Pt3IrGeSi3 (Pm), at p = 16 GPa by PW91 => volume per atom 14.5 A^3/atom
TaPt3 (Pmmn), -3% (001) biaxial strain by PET-OMat-S (machine-learned potential) => volume per atom 15.4 A^3/atom; vs expt.: unstrained TaPt3 (Pmmn): volume = 15.39 Å³/atom (diffraction)
Be3CaO4 (Amm2) by SevenNet-0 (machine-learned potential) => softest optical mode frequency at q = 0 (negative if unstable) -119.0 1/cm
Nb3AlN4 (Pm-3m) by PBE => Voigt-Reuss-Hill Poisson ratio ν_VRH 0.378
Rb3CrBr6 (I4/mmm), at 4 GPa by PBEsol => volume per atom 32.9 A^3/atom
NbMoN2 (P-3m1) by PBEsol => volume per atom 10.2 A^3/atom
ordered GaSe0.5S0.5, ultrathin sheet by HSE06 (remark: doubtful) => IP 6.46 eV
Cd3SeTe2 (Imm2) by LDA => K_0 48 GPa